According to rev-vdW-DF2, CdCN2 [R-3m] has a cell volume per atom of 13.5 Å³ per atom. Experimentally, it has a volume of 13.10 Å³/atom (diffraction).
At the r2SCAN meta-GGA level, face-centered cubic Au (uniaxial [110] strain of +3%) (remark: doubtful) shows an E_strain of 3.302 meV per atom.
According to r2SCAN meta-GGA, Nb2V3Al [R-3m, #166] (ε_biax = -1.2% in the (11-20) plane) has a theoretical band gap of 0.00 eV.
At the PBEsol on HSE06 bands + spin-orbit coupling level, tetragonal ZrOS shows an electron mobility (directional average, 300 K) of 209.2 cm²/Vs, an ab-plane electron mobility μe at T = 300 K of 237.1 cm²/Vs, a μe along c at 300 K of 153.4 cm²/Vs, an isotropically averaged hole mobility (T = 300 K) of 114.5 cm²/Vs, a hole mobility in the ab plane at 300 K of 134.2 cm²/Vs and a μh along c at 300 K of 74.94 cm²/Vs.